Simulation summary

When zinc-blende ZnSe (F-43m) is calculated with r2SCAN, the volume is 22.7 Å³/atom. Experimentally, it has a volume of 22.55 Å³/atom (diffraction).
We ran HSE06 on NiCoAl (Cmcm, #63) (remark: doubtful) and found that its volume is 11.7 Å³/atom.
We ran PET-OMat-S (machine-learned potential) on K2ZnCdSTe2 (Cm, #8) and found that its volume is 33.0 Å³/atom.
We ran WC on LiLaSe2 (P-3m1) and found that its volume is 25.7 Å³/atom.
We ran vdW-DF-cx on Hf2CrPd (Fm-3m, #225) and found that its volume is 16.6 Å³/atom.
We ran MS-B86bl on LiNO3 (R32) and found that its volume is 11.0 Å³/atom.
When Li5NBr2 (Immm, #71) (8 GPa) is calculated with PBEsol, the volume is 13.8 Å³/atom.
When ordered Cd0.25Zn0.75S0.75Te0.25 (P3m1, #156) is calculated with r²SCAN-L, the volume is 23.1 Å³/atom.
We ran r2SCAN on Cu2MnGeSe4 (I-42m) and found that its volume is 22.3 Å³/atom.
When Ag2CuTaTe4 (P-42m, #111) is calculated with r²SCAN+D3(BJ)-ATM, the volume is 30.0 Å³/atom.
We ran PET-MAD-S 1.6 (machine-learned potential) on YZrZnCd (I4/mmm) and found that its volume is 22.1 Å³/atom.
We ran PET-OMat-S (machine-learned potential) on VMnAl2 (F-43m) (-3% uniaxial strain along [110]) and found that its volume is 12.9 Å³/atom.